We ran r2SCAN+rVV10 on B2SeS (space group Pmn21) and found that its mass density is 3.91 g cm⁻³ and its cohesive energy (E$_{coh}$) is 4.74 eV/atom.
When orthorhombic lead bismuth oxybromide (PbBiO$_{2}$Br) (space group Cmcm, No. 63) is calculated with DFT (r2SCAN), the r2SCAN electronic dielectric constant is 5.69.
When K5CuSb2 (space group R-3m) is calculated with DFT-PBE, the E$_{f}$ is -0.37 eV/atom.
We ran DFT (r2SCAN) on YNiB4 (space group Cmmm) and found that its modulus of rigidity (G) is 152 GPa and its elastic modulus (E) is 365 GPa.
When K3Ru4P5 (space group P21/m) is calculated with r2SCAN+rVV10, the magnetic moment is 0.00 Bohr magnetons per atom.
When monoclinic O5 Ti1 U1 (space group C2/c, No. 15) is calculated with DFT (r2SCAN), the mass density is 6.68 g cm⁻³, the E$_{compound}$ − E$_{competing}$ phases is -14 meV/atom and the cohesive energy (E$_{coh}$) is 6.77 eV/atom.
We ran DFT (r2SCAN) on FeCo3N (space group Pm-3m) and found that its atomic volume is 10.3 A^3/atom.
We ran DFT (r2SCAN) on YCoNi4Si3 (space group Cmcm) and found that its atomic volume is 13.3 A^3/atom.
We ran DFT-PBE on cubic magnesium sulfide (MgS) (space group Pm-3n, No. 223) and found that its atomic volume is 28.4 A^3/atom. As measured, MgS (Fm-3m) has a volume of 17.61 Å³/atom (diffraction).
When K2MgCdBr6 (space group Pmn21) is calculated with DFT (r2SCAN), the atomic volume is 29.6 A^3/atom.
When A15 Cr$_{3}$Os is calculated with DFT-PBE, the magnetic moment is 0.00 Bohr magnetons per atom.
When hexagonal Cl7 Ni1 P1 (space group P6$_{3}$, No. 173) is calculated with DFT (r2SCAN), the site magnetic moment (max.) is 1.60 μ_B, the spontaneous magnetization is 0.10 T and the energy by which FM order is favored over the best competing order is 0.0 meV per magnetic atom.
When CsMnHfAsS2 (space group Cmcm) (transition: Néel) is calculated with r2SCAN linear response, Monte Carlo, the Néel point calculated by the linear-response method is 374 K.
We ran hybrid DFT (HSE06) on Na3RhH4 (space group Cmcm) and found that its calculated E$_{g}$ is 1.51 eV.
When hexagonal Li1 Mn1 Se2 (space group P-6m2, No. 187) is calculated with DFT (r2SCAN), the mass density is 4.20 g cm⁻³, the E$_{compound}$ − E$_{competing}$ phases is 131 meV/atom, the cohesive energy (E$_{coh}$) is 3.36 eV/atom and the N(E$_{F}$) is 0.35 per eV per atom.
We ran PBEsol+U+V on orthorhombic Co1 K1 O3 Rb1 (space group Ama2, No. 40) (element: Co) and found that its mean U_LR is 7.20 eV, its average intersite interaction V with the ligands from linear-response theory is 1.74 eV and its d-projected weight at the valence-band maximum (VBM) within PBEsol+U+V is 7 %.